Calculated properties

When MnTiO3 (R3c) at ambient pressure is measured, the ordered moment is 3.9 μB (for Mn, at 2 K, by neutron diffraction). r²SCAN predicts that MnTiO₃ (#161) (at 7.5 gigapascals) has a largest spin moment on one atom of 4.401 μB.
r²SCAN gives Mn₂PtCo (#119) a magnetic moment of 2.5 μB per atom.
HSE predicts that SnZnCl₆ (#148) (-1.5% equibiaxial strain in (0001)) has a strain normal to the (0001) plane of 0.971 %.
GGA-PBEsol gives Zr2ScNi3 (Immm) (remark: doubtful: the average over energy may be far from the value at the Fermi level itself, and can even change the other way) a density of states within about 0.2 eV of the Fermi level of 0.779 states/eV per atom.
GGA-PBEsol predicts that In₂Ag₅ (#66) has a calculated band gap of 0.0 eV.
r2SCAN+rVV10 predicts that Ti₂SSe₃ (#6) has a density of states within about 0.2 eV of the Fermi level of 0.189 states/eV per atom.
Experiment gives HgTe (F-43m) a refractive index of 3.7. r²SCAN gives mercury(II) telluride (#154) an onset of strong absorption (10 per μm) of 1.902 eV, a reflectance at 589 nm of 50.13 %, a refractive index at 589 nm of 5.345, an extinction coefficient at 589 nm of 1.616, a refractive index at 193 nm of 1.082 and an extinction coefficient at 193 nm of 1.610.
GGA-PBEsol gives Nb₂Y₂CSi₂ (#12) a volume of 18 Å³ per atom.